crystal & symmetry & system & functional & remark & result & observed \\
\hline
TiSi$_2$C$_3$ & Cm & aluminum substituting for silicon (site 1 of 4), 1 in 16 & HSEsol & doubtful: the cell isn't fully relaxed & calculated largest energy gap near the Fermi level 1.302 eV; calculated highest occupied to lowest unoccupied eigenvalue gap 0.798 eV; net spin magnetic moment per cell 1 μ_B; maximum spin magnetic moment on a single atom 0.372 μ_B & - \\
Cd$_2$Na$_2$RbCsO$_4$ & C2 & - & PBEsol & doubtful: the cell and its end members may not have kept one structure & ΔE$_{mix}$ vs. C2/c RbNaCdO$_2$ and C2/c CsNaCdO$_2$ 3.043 meV per atom & - \\
AuTi$_2$ & I4/mmm & - & HSE06 & - & electronic density of states near the Fermi level (within about 0.2 eV) 0.285 states/eV per atom; avg. Fermi velocity v$_F$ 5.729 10⁵ m/s & - \\
V2W & P-3m1 & (10-10) surface, 7.3 Å film & PBEsol & - & work function Φ 3.94 eV & - \\
WV & P4/nmm & (100) face, 9.2 Å film & r2SCAN+SOC & - & electronic density of states near the Fermi level (within about 0.2 eV) 1.026 states/eV per atom & - \\
Pd$_2$V$_2$C & R$\bar{3}$m & (10$\bar{1}$1) face, 7.3 Å film & HSE12s & doubtful: it includes the strain energy of another functional's geometry & γ$_{surf}$ 1.92 J/m2 & - \\
BiIrSc & F$\bar{4}$3m & neutral scandium antisite on the iridium site, 24-atom cell, from the pure elements & MS0 & doubtful: it includes the strain energy of another functional's geometry & E$_f$ 2.39 eV & - \\
CuTeSe & P2$_1$3 & (001) face, 9.4 Å film & LDA & - & work function Φ 5.11 eV & - \\
AlFeGe & P4/nmm & (001) face, 21.9 Å film & AM05 & doubtful: it includes the strain energy of another functional's geometry & γ$_{surf}$ 1.54 J/m2 & - \\
HfO$_2$ & Pbcn & - & HSE06 & - & strong optical absorption onset E$_{onset}$ at 10 μm⁻¹ 7.022 eV; reflectivity at 589 nm 11.34 %; n at 589 nm 2.015; k (589 nm) 0.000; n at 193 nm 2.549; k (193 nm) 0.001 & HfO2 (phase not stated): refractive index = 1.95 (infrared) \\
Na5CuO2Te & P4/mmm & As substituting for Te, 1 in 4 & r2SCAN & - & cell parameter a 4.676 Å; c lattice constant 8.309 Å; average of the 12 shortest interatomic distances from the doping site 3.166 Å; relative change in mean atomic volume -1.116 % & - \\
GaLiO$_2$ & I$\bar{4}$2d & - & r2SCAN & - & formation enthalpy -2.20 eV per atom & - \\
ZnCrAlS4 & Imma & Ga substituting for Al, 1 in 4 & LDA & - & net spin magnetic moment per cell 12 μ_B; maximum spin magnetic moment on a single atom 2.813 μ_B & - \\
hexagonal WO3 & P6/mmm & Ag substituting for W, 1 in 6 & PBEsol & doubtful: the moment doesn't fit the electron count, so bands are partly filled on this k-mesh & net spin magnetic moment per cell 0.683 μ_B; maximum spin magnetic moment on a single atom 0.062 μ_B & - \\
Sr$_3$Na$_3$P$_2$Sb & P$\bar{6}$2m & - & HSE06 & - & mean atomic volume 27.3 Å³/atom & - \\
TiLi$_2$TeO$_6$ & R3 & lead substituting for lithium (3-fold site), 1 in 8 & r2SCAN+SOC & - & calculated largest energy gap near the Fermi level 1.315 eV; calculated highest occupied to lowest unoccupied eigenvalue gap 0.000 eV & undoped TiLi2TeO6 (Pnn2): band gap = 3.67 eV \\
Fe$_{13}$Ge$_3$ & Pm$\bar{3}$m & bismuth substituting for iron (site 2 of 4), 1 in 26 & r2SCAN & - & cell parameter a 5.827 Å; average of the 8 shortest interatomic distances from the doping site 2.644 Å; relative change in mean atomic volume 3.056 % & - \\
Ga2Al2S2Te3Se & P1 & - & r2SCAN & - & formation enthalpy -0.70 eV per atom & - \\
hexagonal Al$_2$SrO$_4$ & P6$_3$ & fluorine substituting for oxygen (site 2 of 4), 1 in 24 & vdW-DF-cx & doubtful & net spin magnetic moment per cell 0.323 μ_B; maximum spin magnetic moment on a single atom 0.029 μ_B & - \\
TiMoN & P4/nmm & (100) surface, 6.1 Å film & PBEsol & - & work function Φ 3.53 eV & - \\
BiAgOSe & P4/nmm & (101) face, 3.7 Å film & HSE06 & - & calculated band gap 1.76 eV & bulk BiAgOSe (P4/nmm): band gap = 0.95 eV (powder, diffuse reflectance) \\
Al$_3$Ag$_4$ & I4/mmm & (001) face, 13.9 Å film & TM & - & electronic density of states near the Fermi level (within about 0.2 eV) 0.467 states/eV per atom & - \\
Au$_7$Pd$_3$ & C2/m & - & HSE06 & - & formation enthalpy -0.12 eV per atom & - \\
Mg4Bi3 & I-43d & - & r2SCAN+SOC & - & electronic density of states near the Fermi level (within about 0.4 eV) 0.394 states/eV per atom & - \\
SrMgH4 & Cmc21 & - & LDA & - & calculated largest energy gap near the Fermi level 2.177 eV; calculated highest occupied to lowest unoccupied eigenvalue gap 2.177 eV & - \\
BaHOI & Pnma & rubidium substituting for barium, 1 in 8 & r2SCAN & - & ΔE$_{sub}$ 4.72 eV & - \\
GaInTe$_3$ & P1 & neutral indium vacancy, 30-atom cell, from the pure elements & PBEsol & - & E$_f$ 1.46 eV & - \\
Cr$_2$C & R$\bar{3}$m & (11$\bar{2}$0) face, 5.5 Å film & HSE06 & - & electronic density of states near the Fermi level (within about 0.2 eV) 0.497 states/eV per atom & - \\
Al$_6$Ni & R$\bar{3}$ & (10$\bar{1}$1) face, 13.8 Å film & r2SCAN & - & work function Φ 4.15 eV & - \\
beta-W-type InNb$_3$ & - & - & OFR2 & - & electronic density of states near the Fermi level (within about 0.4 eV) 1.312 states/eV per atom & - \\
In$_3$YZn$_2$Ge$_2$N$_8$ & C2 & - & PBEsol & - & electron band mass 0.11 m_0 & - \\
Hf$_3$Se$_4$Te$_2$ & P3m1 & neutral selenium vacancy (site 3 of 4), 36-atom cell & r2SCAN+D3(BJ) & - & electronic density of states near the Fermi level (within about 0.4 eV) 0.269 states/eV per atom & - \\